Crystal & Symmetry & System & Method & Mean atomic volume [Å³/atom] & experiment \\
\hline
Ba$_{2}$AuSi (barium gold silicide) & No. 160 & - & AM05 & 38 & - \\
HfZrC$_{2}$ (hafnium zirconium carbide) & No. 123 & - & DFT-LDA & 12 & - \\
KCsH$_{2}$S$_{2}$ & No. 6 & - & r2SCAN+SOC & 28 & - \\
Fr$_{2}$ZnTe$_{2}$ (francium zinc telluride) & No. 72 & - & DFT (PBEsol) & 43 & - \\
La2Cu2Sn & Immm & - & BEEF-vdW & 25 & - \\
Ba$_{2}$La$_{2}$S$_{3}$OCl$_{2}$ & No. 6 & - & DFT (PBEsol) & 32 & - \\
TiNiGe (titanium nickel germanide) & No. 187 & - & DFT (PBEsol) & 13 & - \\
Pt-Pd-Mg compound PtPd$_{2}$Mg & No. 123 & - & DFT-LDA & 15 & - \\
WZnAl2 & I-4m2 & at 10 GPa & HISS & 14 & - \\
Zn2SSe & P3m1 & +2.25% uniaxial strain along [0001] & MACE-MPA-0 (machine-learned potential) & 22 & - \\
In$_{5}$As$_{4}$Sb & No. 119 & - & vdW-DF3-opt2 & 30 & - \\
AgHg$_{2}$GaTe$_{4}$ (silver mercury gallium telluride) & No. 121 & -1.2% equibiaxial strain in (001) & PET-OMAD-S+D3(BJ) (machine-learned potential) & 31 & - \\
PtTeBr$_{2}$ & No. 11 & - & rev-vdW-DF2 & 29 & - \\
Zn$_{2}$CdSSe$_{2}$ & No. 8 & +1% strain applied along the [100] axis & PET-OMAD-S (machine-learned potential) & 23 & - \\
WC-type ZrTe & - & - & DFT-LDA & 23 & volume = 23.68 Å³/atom (diffraction) \\
AcCsSeTe & No. 160 & -0.8% strain applied along the [0001] axis & r2SCAN+D3(BJ)-ATM & 42 & - \\
Cs2Cd2SnTe4 & C2/m & - & MS0 & 39 & - \\
V-Ni compound VNi & No. 10 & - & DFT (PBEsol) & 11 & - \\
Ca2SSe & R-3m & +0.75% biaxial strain in the (0001) plane & DFT (r2SCAN) & 25 & - \\
TaVN2 & Pmma & - & DFT (r2SCAN) & 10 & - \\
BaCuGe$_{3}$ (barium copper germanide) & No. 42 & - & DFT-LDA & 20 & - \\
SrAl2O4 & P21/m & - & SevenNet-0 (machine-learned potential) & 11 & SrAl2O4 (P21): volume = 13.71 Å³/atom (diffraction) \\
MgIn2PbCl6 & R3 & - & hybrid DFT (HSE06) & 30 & - \\
Na$_{4}$Au$_{2}$PBi & No. 38 & - & HISS & 25 & - \\